* Mo2VTa3Si12 [C222, #21], ISPIN = 1: r²SCAN calculated E_gap 0.00 eV
* bixbyite In2O3 [Ia-3]: r²SCAN density 7.04 g cm⁻³, ΔE vs. competing phases -519 meV atom⁻¹, crystal binding energy relative to isolated atoms 4.51 eV per atom; vs expt.: density 7.18 g/cm³ (cubic, 298 K), cohesive energy 4.46 eV per atom (heats of formation)
* Mo3W3Mg4O16 [P3m1, #156], compare: mixture: PBEsol volume V from the PBE functional revised for solids (PBEsol) 10.96 Å³ per atom, PBEsol formation energy -2.300 eV per atom
* ZrHf3B4N [Pmmm, #47]: PBEsol modulus of rigidity (G) 183 GPa, E 438 GPa
* Zn2AgTlAs2S6 [I222, #23]: r²SCAN magnetic moment 0.00 μB per atom
* chalcopyrite InCuS2, temperature: 300: HSE06 lattice thermal conductivity along the c axis at 300 K (BTE, HSE06) 9.53 W/m·K; vs expt.: thermal conductivity 0.037 W/(cm K) (chalcopyrite)
* CdRh4Y [P6_3mc, #186]: r²SCAN magnetic moment 0.00 μB per atom
* Zn2CaSi4As6 [P312, #149]: PBEsol magnetic moment 0.00 μB per atom
* CaNi2O4 [P21/m]: r²SCAN largest site-resolved magnetic moment 1.60 μ_B, magnetization 0.00 T, magnetic energy difference ΔE = E_other − EFM (lowest-energy other order) -5 meV per magnetic atom
* Ti4ScC4O(001) surface [P4_2/m, #84]: r²SCAN surface energy σ 1.67 J m⁻²
* MgKPO4 [P2_1, #4]: r2SCAN, of the electrons alone, at long wavelengths linear birefringence 0.014, refraction index 1.513
* MoON [Pc]: r²SCAN E_f -1.00 eV per atom
* ordered Ga0.75Al1.25O3 [Cm, #8]: HSE06 E_f -2.67 eV per atom
* FeWSi [F-43m, #216], temperature: 300: Boltzmann equation in r2SCAN+rVV10 direction-averaged lattice thermal conductivity κL at 300 K from dispersion-corrected r2SCAN 41.0 W/m·K, lattice thermal conductivity along the least conductive direction at 300 K (BTE, r2SCAN) 40.68 W/m·K, highest-to-lowest directional ratio of lattice thermal conductivity κl at 300 K obtained by solving the BTE with r2SCAN force constants 1.00, r2SCAN BTE mode-averaged phonon linewidth normalized by frequency at 300 K 0.30 %, fractional contribution of intermode tunnelling to κph at T = 300 K from the phonon Boltzmann equation in r2SCAN 0.17 %
* W2FeO6 [Immm, #71], wavelength: 633, thickness: 10: r2SCAN, for the best-conducting or the mean polarisation lowest plasmon excitation energy (polarization-averaged or polarized along the best-conducting direction) 2.22 eV
* Al3Zn5Li3 [P3m1, #156]: r²SCAN average volume per atom 15.0 Å³ per atom
* Sc3Cu5Se7 [P3, #143], temperature: 300: r2SCAN+rVV10 r2SCAN BTE lattice thermal conductivity along c at 300 K 0.94 W/m·K
* VThO3 [Pnma, #62]: r2SCAN+U bulk modulus B 174 GPa
* ReLaCs2N4 [Pmn2_1, #31]: r²SCAN density 5.88 g cm⁻³, crystal binding energy relative to isolated atoms 4.81 eV per atom
* BaSO3 [R3m, #160]: r²SCAN bulk modulus B 42 GPa
* MgZn4InAlO8 [P21/c], (001) surface: r²SCAN surface energy σ 0.58 J m⁻²
* CrTl2LiF6 [P-3m1, #164]: r²SCAN (remark: the magnetic order is undecided) magnetic moment 0.30 μB per atom
* WCsO3 [Pm-3m, #221]: r²SCAN modulus of rigidity (G) 139 GPa, E 342 GPa
* AuAgNa2O4 [P2/m, #10], temperature: 300: Boltzmann equation in PET-MAD, on a structure that the potential relaxed and DFT didn't average lattice thermal conductivity at 300 K from the Boltzmann transport equation with a machine-learned potential 13.50 W/m·K, lattice thermal conductivity along the most conductive direction at 300 K from the Boltzmann transport equation with a machine-learned potential 32.56 W/m·K, smallest principal value of the MLIP-based BTE lattice thermal conductivity tensor at 300 K 2.85 W/m·K, ratio of largest to smallest principal lattice thermal conductivity at 300 K from the phonon Boltzmann equation with a machine-learnt potential 11.41, MLIP-BTE average κ_lat at 300 K with no isotope scattering 13.56 W/m·K, average fractional linewidth Γ/ω at T = 300 K from the phonon BTE with an ML potential 2.57 %
* GaMgGeAs3 [Cc, #9]: HSE06 calculated direct gap Eg^dir 1.67 eV
* MgZrRhGa [F-43m], (331) surface: r²SCAN (remark: may be polar) surface energy σ 1.59 J m⁻²
* Mo2CH [R-3m, #166], spin-orbit: if heavy: isotropic Eliashberg theory in r2SCAN isotropic Eliashberg Tc (r2SCAN, SOC-corrected where applicable) 12.1 K
* VLiO2 [C2/m, #12], temperature: 300: Boltzmann equation in r2SCAN+U (remark: without scattering by spins) r2SCAN+U BTE lattice thermal conductivity κ_lat at 300 K, averaged over x, y and z 9.68 W/m·K, lattice thermal conductivity along the least conductive direction at 300 K (r2SCAN+U) 5.56 W/m·K, κL,max/κL,min (r2SCAN+U, 300 K) 2.1
* CaMnB4 [Pbam], (211) surface: r²SCAN WF 3.78 eV
* Tc2MoSi(110) surface [P4/mmm, #123]: PBEsol surface energy σ 2.51 J m⁻²
* NaCl-type ScS: anisotropic Eliashberg theory in PBEsol superconducting transition temperature from anisotropic Eliashberg theory 6.2 K; vs expt.: superconducting temperature 4.8 K (by specific heat, on a polycrystal)
* VCu3O4 [Pmn2_1, #31], temperature: 300: Boltzmann equation in PET-MAD, on a structure that the potential relaxed and DFT didn't average fractional linewidth Γ/ω at T = 300 K from the phonon BTE with an ML potential 9.60 %